Fe2MnGa [#225]
functional: LDA
remark: in its own antiferromagnetic order
magnetic moment: 0.0 μ_B/atom

α-VIr [#65]
functional: optB88-vdW
magnetic moment: 0.0 μ_B/atom

hexagonal FeGe [P6/mmm]
functional: LDA
remark: in its own antiferromagnetic order
magnetic moment: 0.0 μ_B/atom
experimental value: FeGe (cubic B20, P213): saturation moment per atom = 0.5 μB

CuAl2-type Mn2B
functional: BEEF-vdW
remark: in its own antiferromagnetic order
magnetic moment: 0.0 μ_B/atom

spinel CdFe2O4
functional: vdW-DF3-opt2
remark: in its own antiferromagnetic order
magnetic moment: 0.0 μ_B/atom

Cr3Si [#223]
functional: OFR2
magnetic moment: 0.0 μ_B/atom

K3Mo10O30 [#12]
functional: optB88-vdW
magnetic moment: 0.0 μ_B/atom

C15 LuRh2 [Fd-3m]
functional: revPBE
magnetic moment: 0.0 μ_B/atom

pyrite FeS2 [Pa-3]
functional: BEEF-vdW
magnetic moment: 0.0 μ_B/atom

LiCrGe2O6 pyroxene
functional: AM05
remark: in its own antiferromagnetic order
magnetic moment: 0.0 μ_B/atom

CrOCl [#59]
functional: vdW-DF-cx
remark: in its own antiferromagnetic order
magnetic moment: 0.0 μ_B/atom

schreibersite (Fe3P)
functional: optB88-vdW
magnetic moment: 1.4 μ_B/atom
experimental value: net moment = 1.38 μB/atom (extrapolated to 0 K, from the saturation magnetisation, on bulk and powder samples)

rock-salt VN [Fm-3m]
functional: BLYP
remark: in its own antiferromagnetic order
magnetic moment: 0.0 μ_B/atom

full-Heusler Fe2MnSi
functional: rev-vdW-DF2
remark: in its own antiferromagnetic order
magnetic moment: 0.0 μ_B/atom
experimental value: saturation moment per atom = 0.4625 μB (2 K, spontaneous magnetization)

orthorhombic LaFeO3 [#62]
functional: revPBE
remark: in its own antiferromagnetic order
magnetic moment: 0.0 μ_B/atom
experimental value: saturation moment per atom = 0.0088 μB (orthorhombic perovskite, single crystal, in a saturating field, weak ferromagnetic moment of canted antiferromagnet, bulk)

Co2MnGe [Fm-3m]
functional: BEEF-vdW
magnetic moment: 1.3 μ_B/atom
experimental value: saturation moment per atom = 1.278 μB (saturation magnetisation)

γ′-Fe4N
functional: AM05
magnetic moment: 1.4 μ_B/atom
experimental value: saturation moment per atom = 1.74 μB (γ' perovskite-type, powder, 80 K, saturation magnetization)

L21 Co2FeGa
functional: vdW-DF3-opt2
magnetic moment: 1.3 μ_B/atom
experimental value: saturation moment per atom = 1.29 μB (at 4.2 or 5 K)

YbP [#225]
functional: r2SCAN+D3
remark: in its own antiferromagnetic order
magnetic moment: 0.0 μ_B/atom

CoNb2O6 [Pbcn]
functional: r2SCAN+rVV10
magnetic moment: 0.3 μ_B/atom

Sr2CuO2Cl2 [#139]
functional: r2SCAN+rVV10
remark: in its own antiferromagnetic order
magnetic moment: 0.0 μ_B/atom

Co2VGa [Fm-3m]
functional: r2SCAN0
magnetic moment: 0.3 μ_B/atom
experimental value: net moment = 0.5 μB/atom (at 2 K, by magnetometry, on a single crystal)

Cr5B3 [I4/mcm]
functional: r2SCAN0
magnetic moment: 0.3 μ_B/atom

Ca3Cr2Si3O12 [Ia-3d]
functional: RPBE
remark: in its own antiferromagnetic order
magnetic moment: 0.0 μ_B/atom

alpha-Ce3Al
functional: AM05
magnetic moment: 0.0 μ_B/atom

haydeeite (Cu3Mg(OH)6Cl2)
functional: vdW-DF-cx
magnetic moment: 0.2 μ_B/atom

B2 HfCo
functional: rev-vdW-DF2
magnetic moment: 0.0 μ_B/atom

Eu2ZnGe2OS6 [P-421m]
functional: vdW-DF-cx
remark: in its own antiferromagnetic order
magnetic moment: 0.0 μ_B/atom

δ-MoN [P63mc]
functional: r2SCAN+D3
magnetic moment: 0.0 μ_B/atom

Pt [Fm-3m]
functional: optB88-vdW
magnetic moment: 0.0 μ_B/atom

rocksalt YbAs
functional: AM05
magnetic moment: 0.0 μ_B/atom

C15 HfV2
functional: RPBE
magnetic moment: 0.4 μ_B/atom